Simulation summary

As measured, TbO2 (Fm-3m) has a volume of 11.81 Å³/atom (diffraction). Within PBEsol+U, fluorite terbium dioxide (4f in valence) is found to have an average volume per atom of 12 Å3/atom.

Experiment gives Ni3S2 (R32) a volume of 13.60 Å³/atom (diffraction). Within vdW-DF3-opt2, Ni3S2 (R32) is found to have an average volume per atom of 13 Å3/atom.

Measurements on Rb4Ge(P2S6)2 (C2/c) find a volume of 27.35 Å³/atom (293 K, diffraction). Within r²SCAN, Rb4Ge(P2S6)2 (C2/c) is found to have an average volume per atom of 28 Å3/atom.

Experiment gives Hg2SO4 (P2/c) a volume of 16.61 Å³/atom (diffraction). Within BLYP, mercurous sulfate (P2/c) is found to have an average volume per atom of 20 Å3/atom.

In experiments on AgInTe2 (I-42d), the volume is 33.02 Å³/atom (diffraction). chalcopyrite silver indium telluride was studied in optB88-vdW, where its average volume per atom equals 35 Å3/atom.

As measured, Cs2HgSn3S8 (P212121) has a volume of 30.25 Å³/atom (293 K, diffraction). Within PBEsol, Cs2HgSn3S8 (P212121) is found to have an average volume per atom of 30 Å3/atom.

When CaO (Fm-3m) is measured, the volume is 13.95 Å³/atom (298 K, diffraction). rock-salt calcium oxide (Fm-3m) was studied in revPBE+D3, where its average volume per atom equals 14 Å3/atom.

In experiments on MgCr2O4 (Fd-3m), the volume is 10.33 Å³/atom (diffraction). spinel magnesium chromite was studied in PBE0, where its average volume per atom equals 10 Å3/atom.

Within HSE06, FeSi-type cobalt monosilicide is found to have an average volume per atom of 11 Å3/atom.

Experiment gives K3B6O10Cl (R3m) a volume of 12.91 Å³/atom (293 K, diffraction). Within HSEsol, K3B6O10Cl (R3m) is found to have an average volume per atom of 13 Å3/atom.

Within MS2, CdSiP2 (I-42d) is found to have an average volume per atom of 21 Å3/atom.

When RbTi2(PO4)3 (R-3c) is measured, the volume is 12.97 Å³/atom (295 K, diffraction). Within r2SCANh, NASICON-type RbTi2(PO4)3 is found to have an average volume per atom of 13 Å3/atom.

When Y (P63/mmc) is measured, the volume is 33.01 Å³/atom (diffraction). Within optB86b-vdW, hexagonal close-packed yttrium is found to have an average volume per atom of 32 Å3/atom.

When AlH3 (Pnnm) is measured, the volume is 9.52 Å³/atom (293 K, diffraction). Within PBE, alpha-aluminum hydride is found to have an average volume per atom of 9 Å3/atom.

In the lab, Be3Mn4Si3O12S (P-43n) shows a volume of 12.14 Å³/atom (diffraction). Be3Mn4Si3O12S (P-43n) was studied in r²SCAN, where its average volume per atom equals 12 Å3/atom.

In experiments on CsPbI2Br (P21/m), the volume is 48.16 Å³/atom (295 K, diffraction). Within B3LYP, CsPbI2Br (Pnma) is found to have an average volume per atom of 49 Å3/atom.

Rh2Si (Pnma) was studied in LAK, where its average volume per atom equals 14 Å3/atom.

In the lab, Lu2O3 (Ia-3) shows a volume of 14.04 Å³/atom (diffraction). lutetium oxide (Ia-3) was studied in PBEsol, where its average volume per atom equals 14 Å3/atom.

Within rev-vdW-DF2, Heusler Co2MnGe is found to have an average volume per atom of 12 Å3/atom.

In experiments on ScAg (Pm-3m), the volume is 19.86 Å³/atom (diffraction). Within B3LYP, B2 ScAg is found to have an average volume per atom of 21 Å3/atom.

Within PET-MAD (a learned potential that was trained on r2SCAN), at its own relaxed structure and not DFT's, B20 RuGe (P213) is found to have an average volume per atom of 14 Å3/atom.

In experiments on MnF2 (P42/mnm), the volume is 13.10 Å³/atom (diffraction). Within r2SCAN+D3, rutile MnF2 (P42/mnm) (remark: D3 may have made this false) is found to have an average volume per atom of 13 Å3/atom.

Within PBE, ordered scheelite-type bismuth iron molybdate is found to have an average volume per atom of 14 Å3/atom.

Within PBE+D3, NbCo3 (P63mc) is found to have an average volume per atom of 12 Å3/atom.